crystal, symmetry, system, theory, remark, calculated VBM–CBM gap [eV], expt.
Pb2SbTaO6, Pmm2, -, HSE06@PBE, -, 1.4, -
InGa2P3, Cm, +2.25% uniaxial strain along [100], PBE, -, 1.1, -
galena (PbS), -, -0.75% biaxial strain in the (001) plane, PBE, -, 0.5, unstrained PbS (Fm-3m): band gap = 0.41 eV (bulk)
gamma-GaSe, R3m, +2% biaxial strain in the (0001) plane, PBEsol, -, 0.2, unstrained GaSe (R3m): band gap = 2.0 eV
PbCu2SrSe4, Ama2, -, PBEsol, -, 0.0, -
SrLaFe2O6, P4/mmm, no spin, PBEsol, -, 0.0, -
CdMg4O5, Cm, -, HSE06@PBE, -, 3.4, -
ordered W0.5Mo0.5Te2, P3m1, -, HSE06@PBE, -, 1.1, -
Na2H8AsPO10, Pm, at 6 GPa, HSE06@PBE, -, 6.7, -
BiHgSe2S, -, free-standing 2D crystal, HSE06@PBE, -, 1.3, -
germanane (GeH), P-3m1, on the lattice of SiH, r²SCAN+rVV10, doubtful: two programs disagree under rev-vdW-DF2, 1.8, -
GaAlN2, R-3m, at 12 GPa, WC, -, 2.6, -
Sn2ZrHfO8, C2/m, -, TPSS, -, 2.2, -
Zn2HgCdS4, P3m1, P3m1 order with 20% unlike pairs, HSE06@PBE, -, 1.6, -
AlYN2, P3m1, -, GW (G₀W₀@PBE), -, 2.7, -
ordered Sn0.5Ge0.5Se2, P2/m, -1% uniaxial strain along [001], LDA, -, 0.0, -
Al2InN3, P-3m1, -1% biaxial strain in the (0001) plane, HSE06@PBE, -, 3.7, -
SnS2, P6222, -, PBE, -, 0.9, "SnS2 (hexagonal, P-3m1): band gap = 2.3 eV"
rock salt GaP, -, at 1.5 GPa, vdW-DF-cx, -, 0.0, GaP (F-43m): band gap = 2.2 eV (p-type)
WMoSe4, P-3m1, "+3% biaxial strain in the (0001) plane, other dimensions held", HSE06@PBE, -, 1.2, "Mo0.5W0.5Se2 (monolayer, P63/mmc): optical gap = 1.57 eV (monolayer, 300 K, photoluminescence)"
HfSiC2, P63mc, "-2.25% biaxial strain in the (0001) plane, other dimensions held", HSE06@PBE, -, 1.4, -
wurtzite MgS, P63mc, started as wurtzite, HSE06, -, 4.5, -
cubic BaZrO3, Pm-3m, -, PBE, -, 3.2, "band gap = 5.0 eV (perovskite, powder, optical spectroscopy)"
CuRh, P-6m2, -, PBE, -, 0.0, -